Within WC, a (0001)-cut slab of TaGe₂ (about 9 Å thick, with aluminum in place of the outermost germanium) is found to have a DOS near EF (about ±0.2 eV) of 0.624 states/eV per atom. Within DFT (PBE), CdZn₃O₄ (P3m1, No. 156) is found to have a theoretical occupied-unoccupied gap of 0.179 eV and a theoretical widest DOS gap near the Fermi level EF of 0.245 eV. Experiment gives CdZn3O4 (alloy, P63mc) a band gap of 2.46 eV (film, near-band-edge luminescence).